compound & space group & system & method & remark & result & experiment \\
\hline
Mo12RhPb3 & Fm-3 & - & r²SCAN & - & density ρ 11.64 g/cc; average nearest-neighbor distance 2.609 angstrom; a 10.23 angstrom; mean nearest-neighbour (NN) distance of rhodium for a coordination number of 12 2.770 angstrom; mean nearest-neighbour (NN) distance of lead for a coordination number of 12 2.890 angstrom & - \\
orthorhombic perovskite NdScO₃ & - & (100) surface plane, thickness t = 5.7 Å & GGA-PBEsol & doubtful: the run may have ended in a false, metastable or unconverged electronic or spin state & surface energy γ 1.18 J m⁻² & - \\
In₃PAs₂ & Imm2 & (100) surface plane, thickness t = 8.5 Å & HSE & - & computed bandgap energy 1.67 eV & bulk In3PAs2 (alloy, F-43m): band gap = 0.7 eV (0 K, transmission edge and photoluminescence) \\
CaNi3Al2 & P6/mmm & Ba substituting for Ca, 1 in 6 & r²SCAN & - & density of electronic states g(E) within roughly 0.4 eV on either side of the Fermi level 0.426 states/eV per atom & - \\
Y₃Sc₂AlN₆ & C2/m & - & r²SCAN & - & minimum distance between any two atoms 2.229 angstrom & - \\
CsVCl₆ & F-43m & (110) surface plane, thickness t = 7.1 Å & BEEF-vdW & doubtful: it includes the strain energy of another functional's geometry & surface energy γ 0.10 J m⁻² & - \\
KNa₂PO₃S & Cm & neutral S antisite on the P site (S_P), pure-element reservoirs, 32-atom supercell & HSE & - & E_f 5.06 eV & - \\
ZnSnBi₂ & I-42d & (110) surface plane, thickness t = 6.9 Å & LDA & doubtful: it includes the strain energy of another functional's geometry & surface energy γ 0.50 J m⁻² & - \\
Sc4InBiN2 & P-6m2 & neutral In vacancy, 32-atom cell & LDA & - & density of electronic states g(E) within roughly 0.4 eV on either side of the Fermi level 0.537 states/eV per atom & - \\
TaWSSe₃ & P3m1 & - & r²SCAN & - & density of electronic states g(E) within roughly 0.4 eV on either side of the Fermi level 0.339 states/eV per atom & - \\
PdNiCu₂ & R-3m & (10-10) surface plane, thickness t = 6.7 Å & HISS & - & computed bandgap energy 0.00 eV & - \\
Ba₃As & R-3m & (11-20) surface plane, thickness t = 9.2 Å & PET-OMat-S (machine-learned potential) & - & surface energy γ 0.30 J m⁻² & - \\